{"formula": "manganese oxyhydroxide", "sg": "Fdd2, No. 43", "xc": "r²SCAN+U", "volume [Å³ per atom]": 8.5, "experimental value": "MnO(OH) (Pnma): volume = 8.72 Å³/atom (diffraction)"}
{"formula": "NaICl2", "sg": "R-3m, No. 166", "xc": "GGA-PBE", "volume [Å³ per atom]": 34.1}
{"formula": "sodium barium oxide NaBa2O", "sg": "Cmme, No. 67", "xc": "r²SCAN", "volume [Å³ per atom]": 45.4}
{"formula": "Ba3CuCoVO8", "sg": "Cm", "xc": "r²SCAN", "volume [Å³ per atom]": 15.4}
{"formula": "dilead molybdate", "sg": "C2/m, No. 12", "xc": "r²SCAN+rVV10", "volume [Å³ per atom]": 16.9, "experimental value": "volume = 17.19 Å³/atom (293 K, diffraction)"}
{"formula": "silver mercury chloride AgHgCl4", "sg": "P21/c, No. 14", "xc": "r²SCAN+rVV10", "volume [Å³ per atom]": 25.0}
{"formula": "cadmium telluride", "sg": "Cmcm, No. 63", "xc": "GGA-PBE", "volume [Å³ per atom]": 40.9, "experimental value": "CdTe (F-43m): volume = 34.01 Å³/atom (diffraction)"}
{"formula": "rubidium palladium hydride Rb2PdH6", "sg": "Fm-3m, No. 225", "xc": "r²SCAN+rVV10", "volume [Å³ per atom]": 16.7}
{"formula": "KSb5O12", "sg": "R3m, No. 160", "xc": "r²SCAN", "volume [Å³ per atom]": 15.3}
{"formula": "La4N2S3", "sg": "Pnnm, No. 58", "xc": "r²SCAN", "volume [Å³ per atom]": 23.9}
{"formula": "Ba5Re3O15Cl", "sg": "P63cm, No. 185", "xc": "r²SCAN", "volume [Å³ per atom]": 16.9}
{"formula": "Hf5Pd4Au2Sn6 intermetallic", "sg": "Cm, No. 8", "xc": "r²SCAN", "volume [Å³ per atom]": 22.6}